RS-DDH predicts that Zn2OS in I-42d, No. 122 has a theoretical widest gap near the Fermi level of 2.821 eV and a theoretical gap between filled and empty levels of 2.821 eV. When ZnO0.5S0.5 (alloy) is measured, the band gap is 2.6 eV (film).
DFT-PBEsol gives AgBiSb2Te4 in I4/mmm a volume of 29.3 Å³/atom.
DFT-r2SCAN gives BaPdZnAl intermetallic in R3m, No. 160 a density of states within about 0.4 eV of the Fermi level of 0.661 states/eV per atom.
DFT-r2SCAN predicts that a (110)-oriented surface of Ru4IrNiAl4 intermetallic in P4mm, No. 99 (4.1 Å film) has a surface energy of 2.41 J/m2.
DFT (LDA) gives a neutral P vacancy (site 1 of 6) in GaAlBP3 in P3m1 (48-atom cell) (remark: doubtful: the moment doesn't fit the electron count, so bands are partly filled on this k-mesh) a net spin moment of the cell of 0.501 μB and a largest spin moment on one atom of 0.059 μB.
r2SCAN+D3(BJ) gives the (001) surface of ZnO in Pnma (7.8 Å film) a surface energy of 0.77 J/m2.
r2SCAN+SOC predicts that the (100) surface of BaAuAl2Ge in I4mm (11.1 Å film) has a surface energy of 0.87 J/m2.
r2SCAN+D3(BJ) predicts that neutral Al on the Ga site (Al_Ga) (site 5 of 6) in Ga6AlBAs8 in Pm, No. 6 (64-atom cell, from the pure elements) has a formation energy of -0.31 eV.
DFT-HSE06 predicts that a (100)-oriented surface of TaPd3 intermetallic in P21/m, No. 11 (9.5 Å film) has a theoretical band gap of 0.00 eV.
DFT-r2SCAN gives a (11-20)-oriented surface of iron (Fe) in P6/mmm, No. 191 (7.6 Å film) a net magnetic moment of 2.84 μB/atom.
rVV10 gives a two-dimensional crystal of niobium molybdenum selenide NbMoSe4 in C2/m, No. 12 (3 layers) a theoretical band gap of 0.00 eV.
DFT-r2SCAN gives La substituting for Sr (La_Sr) in strontium platinum phosphide SrPt3P in C2/m, No. 12 (1 in 6) (remark: doubtful: the cells may differ in a second way, such as a distortion that only some of them made, so their differences needn't come from the stated change) a density of states within about 0.4 eV of the Fermi level of 0.365 states/eV per atom.
DFT-r2SCAN predicts that Pt substituting for Ni (next to 8 Ni and 4 Si) in VNi6Si in P4/mmm (4.17% Pt) (remark: doubtful: the average over energy may be far from the value at the Fermi level itself, and can even change the other way) has a density of states within about 0.4 eV of the Fermi level of 0.791 states/eV per atom.
DFT-HSE06 gives a (11-20)-oriented Cd3S2Te surface in P3m1, No. 156 (6.4 Å film) a mean distance to the nearest neighbour of 2.541 Å, a distance between the film's outermost nuclei of 5.129 Å and a shortest distance between two atoms of 2.464 Å.
HISS predicts that a two-dimensional crystal of uranyl fluoride (UO2F2) in R-3m, No. 166 (2 layers) has an ionization energy of 11.24 eV.
DFT-r2SCAN predicts that the neutral N interstitial (N_i) in Fe7Pt intermetallic in Im-3m, No. 229 (32-atom cell, Pt-rich) has a formation energy of 0.52 eV.
DFT-HSE06 gives a (10-10)-oriented D019 WIr3 surface (9.5 Å film) a work function of 5.13 eV.
HSEsol predicts that Pt2Pd3Cu intermetallic in P4/mmm, No. 123 has a theoretical band gap of 0.00 eV.
DFT-PBEsol gives a (10-10) film of Fe6Co5Ni (about 10 Å thick ({211} on the underlying cubic axes)) a density of states within about 0.2 eV of the Fermi level of 0.884 states/eV per atom, a spin polarisation near the Fermi level of -60.33 % and a largest spin moment on one atom of 2.925 μB.
DFT-r2SCAN predicts that the (11-20) surface of RbMgSbBr6 in P312 (7.1 Å film) has an ionization energy of 7.08 eV.
SCAN gives the yttrium indium oxide Y3InO in Pm-3m, No. 221 a density of states within about 0.4 eV of the Fermi level of 0.627 states/eV per atom.
optB86b-vdW gives ordered Hg0.4Zn0.6Se0.8Te0.2 in R3m, No. 160 a theoretical gap between filled and empty levels of 0.000 eV.
mBEEF gives a (001)-oriented surface of LaPdIn2 intermetallic in Cmcm, No. 63 (11.2 Å film) a work function of 3.96 eV.
MS-B86bl gives a (010)-oriented surface of strontium zirconate (SrZrO3) in C2/c, No. 15 (10.0 Å film) (remark: doubtful: it includes the strain energy of another functional's geometry) a surface energy of 1.02 J/m2.
DFT-HSE06 gives the (110) surface of Ti2MoAu in P4/mmm (9.1 Å film) a theoretical band gap of 0.00 eV.
SCAN+rVV10 gives neutral Sc on the Rh site (Sc_Rh) in ScRhNi4 intermetallic in F-43m, No. 216 (24-atom cell) a density of states within about 0.4 eV of the Fermi level of 1.034 states/eV per atom, a spin polarisation near the Fermi level of -34.74 %, a net spin moment of the cell of 6.867 μB and a largest spin moment on one atom of 0.475 μB.
PET-MAD-S 1.6 (machine-learned potential) predicts that Ir3ZnGa2 intermetallic in P4/mmm, No. 123 (remark: without LO-TO splitting) has a highest zone-center phonon frequency of 258 cm-1.
DFT-r2SCAN predicts that the cesium silver chloride Cs2AgCl7 in I4/mmm, No. 139 has a formation energy of -1.18 eV/atom.
DFT-HSE06 predicts that ordered Ag2Al0.5Ga0.5BS4 in C2, No. 5 has a theoretical band gap of 2.99 eV.
DFT-HSE06 gives the (100) surface of Nb2Ir2In in P4/mbm (11.5 Å film) a work function of 4.16 eV.
MACE-MPA-0 (machine-learned potential) gives LiSrAs in Pnma a volume of 23.3 Å³/atom. Experiment gives it a volume of 23.13 Å³/atom (295 K, diffraction).
PBEsol+DMFT predicts that Fe substituting for Zn in ZnO2 in Pa-3 (25% Fe) has a largest lasting moment of a d shell in the paramagnet of 0.945 μB and a largest instantaneous moment of a d shell of 1.936 μB.